First-principles data

| formula | space group | experiment | method | remark | total magnetic moment per atom [μB per atom] |
|---|---|---|---|---|---|
| 1T-CrTe2 | P-3m1 | saturation moment per atom = 0.7 μB (magnetisation) | PBE+D3 | D3 may have made this false | 0.81 |